Calculated properties

* K2 La2 O10 Zr3 [I4/mmm, No. 139]: CHGNet 0.3.0 (machine-learned potential) lowest zone-centre optic mode frequency (negative when imaginary) -105.2 cm-1
* Fe1 Ni2 Rh1 [P3m1, No. 156]: PBE average volume per atom 12.2 A^3/atom
* 3C-SiC [F-43m], -1% uniaxial strain along [001]: SCAN lowest zone-centre optic mode frequency (negative when imaginary) 791.1 cm-1
* HfZr2TiN4 [Imm2]: PBE first-shell Ti bond distance (max.) 2.225 Å
* Hf1 Mo1 Si4 Zr2 [Pm, No. 6]: PET-OMat-S (machine-learned potential) E_f -0.71 eV atom⁻¹
* Mo1 S4 Ta1 [P-6m2, No. 187], biaxially strained by -1% in the (0001) plane: PBE+D3(BJ) (remark: without LO-TO splitting) highest Γ-point phonon frequency 453 cm-1
* Al3 As2 P1 [P3m1, No. 156], biaxially strained by +1% in the (11-20) plane: PBE ε⊥ (normal to the (11-20) plane) -0.561 %
* Cu3 Mg2 Zn1 [R-3m, No. 166]: LDA density of states within about 0.2 eV of the Fermi energy 0.398 states/eV per atom
* Pd: MS2 elastic constant C44 64.85 GPa; vs measured: C44 71.73 GPa (cubic, single crystal, 300 K)
* LiYF4 [R-3m]: PET-MAD-S 1.6 (machine-learned potential) (remark: without LO-TO splitting) highest Γ-point phonon frequency 476 cm-1; vs measured: LiYF4 (I41/a): highest zone-centre phonon 447 cm⁻¹ (Raman)
* Ge1 O6 Sb2 [P-31m, No. 162]: HSE06@PBE computed lowest direct band-gap energy E_dir 2.978 eV
* alpha-CdSO4 [Pmn21, No. 31]: PBEsol a-axis length 6.543 Å, b lattice parameter 4.726 Å, unit-cell parameter c 4.759 Å, density ρ 4.705 g cm⁻³, average nearest-neighbor distance 1.611 Å; vs measured: a = 6.558, b = 4.698, c = 4.719 Å (diffraction, on the paper's own axes), density 4.69 g/cm³ (rhombic)
* B1 N1, atomically thin sheet, biaxial in-plane strain ε = +1%: r²SCAN computed lowest direct band-gap energy E_dir 5.345 eV
* AuGa3 [Pm-3n]: PET-OMat-S (machine-learned potential) (remark: without LO-TO splitting) highest Γ-point phonon frequency 207 cm-1
* YSiGeNbSe8 [I-4m2]: r²SCAN average volume per atom 25.8 A^3/atom
* In1 N2 Sc1 [Pmm2, No. 25], biaxially strained by +0.75% in the (001) plane: PBEsol average volume per atom 12.0 A^3/atom
* Cl6 Cs2 Ga1 Li1 [R-3m, No. 166]: MACE-MPA-0 (machine-learned potential) E_f -1.75 eV atom⁻¹
* Ge1 Pt4 Si3 [Pm, No. 6], biaxially strained by +2.4% in the (100) plane: PET-OMat-S (machine-learned potential) average volume per atom 16.0 A^3/atom
* Al3 Co3 Ti1 W1 [P-4m2, No. 115]: PBEsol average volume per atom 12.9 A^3/atom
* O2 Si1 [C2221, No. 20], biaxially strained by -4.5% in the (100) plane: r²SCAN electron effective mass m* 0.52 m₀; vs measured: O2 Si1 (amorphous): electron mass 0.5 m_e (film, tunnelling effective mass, thermally grown thin oxide, Fowler-Nordheim tunnelling)
* B2 IrAl [Pm-3m, No. 221]: r2SCAN+rVV10 bulk modulus K 257 GPa
* Au2 Ca1 O4 [I41/a, No. 88]: PBE (remark: doubtful) direction-averaged hole mass mh (harmonic mean) 3.575 m₀
* Mg1 Ni2 O3 [P-3m1, No. 164], -3% biaxial strain parallel to (0001), zero out-of-plane strain: PBEsol maximum local spin moment 1.555 μB, E_strained − E_unstrained 25.55 meV per atom, mean in-plane normal stress in the tension-positive convention -15.64 GPa
* Co1 Ni2 Pt1 Ru4 [P4/mmm, No. 123]: WC density of states within about 0.2 eV of the Fermi energy 1.371 states/eV per atom, degree of spin polarisation around EF -7.26 %, maximum local spin moment 1.255 μB